{"compound": "CdI2-type HfS₂", "method": "optB88-vdW", "bulk modulus B0 [GPa]": 42, "experimental value": "bulk modulus 31.9 GPa"}
{"compound": "TiS2", "space_group": "P-3m1", "method": "PBE+D3(BJ)", "bulk modulus B0 [GPa]": 46, "experimental value": "bulk modulus 45.9 GPa (by x-ray diffraction under pressure)"}
{"compound": "GaSb", "method": "PBEsol+D3", "bulk modulus B0 [GPa]": 51, "experimental value": "bulk modulus 58 GPa (zincblende, low-temperature limit)"}
{"compound": "BiTh", "space_group": "Pm-3m", "method": "DFT (PBEsol)", "bulk modulus B0 [GPa]": 82}
{"compound": "tetragonal TlS", "space_group": "I4/mcm", "method": "DFT (LDA)", "bulk modulus B0 [GPa]": 37, "experimental value": "bulk modulus 29 GPa (TlSe type (TlS I), polycrystal, 298 K, high-pressure X-ray diffraction)"}
{"compound": "TiSiC₂", "space_group": "P3m1", "method": "DFT (PBE)", "bulk modulus B0 [GPa]": 182}
{"compound": "TiPd₂PtSi₄", "space_group": "Pm", "method": "SevenNet-l3i5 (machine-learned potential)", "remark": "doubtful: it relaxed to a cell whose proportions differ from the given one's by over 8%", "bulk modulus B0 [GPa]": 130}
{"compound": "Al", "method": "SevenNet-l3i5 (machine-learned potential)", "bulk modulus B0 [GPa]": 76, "experimental value": "bulk modulus 70 GPa"}